Calculated properties

## In2Ga3P3S3 in Pmm2, No. 25
DFT (r2SCAN) results
remark: without LO-TO splitting
highest zone-center phonon: 387 cm-1

## TlV3O6(SeO3)2 in P63, No. 173
DFT (r2SCAN) results
remark: without LO-TO splitting
highest zone-center phonon: 969 cm-1

## Zn8Se7S in F-43m
DFT (r2SCAN) results
remark: without LO-TO splitting
highest zone-center phonon: 278 cm-1

## K3SbS4 in I-43m, No. 217
r²SCAN+rVV10 results
remark: without LO-TO splitting
highest zone-center phonon: 357 cm-1
experiment: K3SbS4 (Cmc21): highest zone-centre phonon 390 cm⁻¹ (powder, Raman)

## rock-salt TbN
DFT (r2SCAN) results
remark: without LO-TO splitting
highest zone-center phonon: 130 cm-1

## GaCrGeO6 in P42nm
r²SCAN+U results
remark: without LO-TO splitting
highest zone-center phonon: 791 cm-1

## Y2Hf2O5S2 in I4/mmm, No. 139
DFT (r2SCAN) results
remark: without LO-TO splitting
highest zone-center phonon: 865 cm-1

## YAlSe3 in Pm, No. 6
r²SCAN+rVV10 results
remark: without LO-TO splitting
highest zone-center phonon: 419 cm-1

## CuB4O7 in Cmcm
DFT (r2SCAN) results
remark: without LO-TO splitting
highest zone-center phonon: 1221 cm-1

## Ba3Al10GeO20 in C2/m, No. 12
DFT (r2SCAN) results
remark: without LO-TO splitting
highest zone-center phonon: 946 cm-1

## TlIn3F10 in Pmma, No. 51
DFT (r2SCAN) results
remark: has imaginary modes; without LO-TO splitting
highest zone-center phonon: 578 cm-1

## Sr2YNi2AlO7 in Ima2, No. 46
r²SCAN+U results
remark: without LO-TO splitting
highest zone-center phonon: 833 cm-1